Formula  Space group  Theory  Cell volume per atom [A^3/atom]  observed
PdGa₂  Cmce  r2SCAN  17  -
K₂GeS₆O₂₁  P3̄  r2SCAN  15  -
TlCdTeCl  P3m1  r2SCAN+rVV10  34  -
TiFeC  P-62m  r2SCAN  10  -
Mn₈O₁₃F₃  P1  r2SCAN+U  10  -
Cu₃MgTe₄  P4̄3m  r2SCAN  25  -
Sr₂Ir₂O₇  Fd3̄m  r2SCAN  13  -
LiTlPtO4  Imma  r2SCAN  14  -
KAgPuBr6  P-31c  r2SCAN+U  36  -
antiperovskite MgNi₃C  -  r2SCAN  11  -
BaLa₄In₅  P4/mmm  r2SCAN  32  -
Ca2Pt3Sn5  Pnma  r2SCAN  22  -
BaPtAl₂  Cmcm  r2SCAN  24  -
CaCu₃Ga₂Nb₂O₁₂  Pn3̄  r2SCAN+U  10  -
YIr₂GaSi  P4/nmm  r2SCAN  17  -
Ca6Pd2O  P21/c  r2SCAN  26  -
CsRb₂LaF₆  C2/m  r2SCAN  24  -
Rb₂PaBr₄Cl₂  C2/m  r2SCAN+rVV10  34  -
RbAuO  I4/mmm  r2SCAN  24  -
SrFe₄Si₆  I4̄2m  r2SCAN  14  -
BaIn2Se4  I422  r2SCAN+rVV10  31  -
YFe₄Sn₆  I4̄2m  r2SCAN  21  -
MgCo₃(P₂O₇)₂  P2₁/c  r2SCAN+U  11  -
bismuth trioxide  P1  r2SCAN  17  Bi2O3 (P-421c): volume 16.88 Å³/atom (diffraction)